[r²SCAN] Rh2PtSn (space group P4/mmm): length of lattice vector a = 4.003 Å, unit-cell parameter c = 3.860 Å, density ρ = 13.95 g/cc, nearest-neighbor distance averaged over all atoms = 2.781 Å
[PET-OMAD-S (machine-learned potential)] hexagonal close-packed Ba: bulk modulus K = 7 GPa [experiment: Ba (Im-3m): bulk modulus = 9.81 GPa]
[PET-OMat-S (machine-learned potential)] tetragonal V-Fe-Al compound V₂Fe₃Al (space group P4/mmm, tetragonal): VRH shear modulus G = 92.08 GPa, Hill-averaged Young's modulus = 237.1 GPa, elastic constant C11 = 285.9 GPa, elastic constant C12 = 141.9 GPa, elastic constant C13 = 128.7 GPa, elastic constant C33 = 300.5 GPa
[HISS] WSnMo2S8 (space group P-6m2): calculated energy band gap = 0.62 eV
[M05-2X] stannite Cu2ZnGeS4 (space group I-42m), -1.5% biaxial strain in the (001) plane, other dimensions held: calculated direct gap Eg,dir = 4.604 eV [experiment: unstrained Cu2ZnGeS4 (stannite, I-42m): band gap = 2.25 eV (300 K, direct)]
[MACE-MPA-0 (machine-learned potential)] tetragonal LaZnSi (lanthanum zinc silicide) (space group I4̄m2, tetragonal) (remark: without LO-TO splitting): highest optical phonon frequency at Γ = 388 cm⁻¹
[SCAN+rVV10] tetragonal BrH₈IN₂ (space group P4mm, tetragonal): E_mix (ref. H₄NI and H₄NBr, both P4/nmm) = 5.167 meV/atom
[PBEsol+U] tetragonal NaCd₂GaO₄ (sodium cadmium gallium oxide) (space group I4̄2m, tetragonal): bulk modulus K = 83 GPa
[HSE] AlSb (aluminum antimonide), (001) biaxial strain, ε = -1.2%: frequency of the lowest Γ-point optical mode (negative values denote imaginary frequencies) = 324.1 cm⁻¹
[GGA-PBEsol] tetragonal BiTaO₄ (bismuth tantalum oxide) (space group I4₁/a, tetragonal): average volume per atom = 13.2 Å³/atom [experiment: BiTaO4 (Pnna): volume = 13.72 Å³/atom (diffraction)]
[r²SCAN] rhombohedral Nb-Ta compound Nb₅Ta₂ (space group R3̄m, rhombohedral): density of states within about 0.2 eV of the Fermi energy = 1.383 states/eV per atom
[rev-vdW-DF2] orthorhombic Zr₂HgN (zirconium mercury nitride) (space group Cmcm, orthorhombic), cell parameters taken from Zr₂ZnN: density of states within about 0.2 eV of the Fermi energy = 0.472 states/eV per atom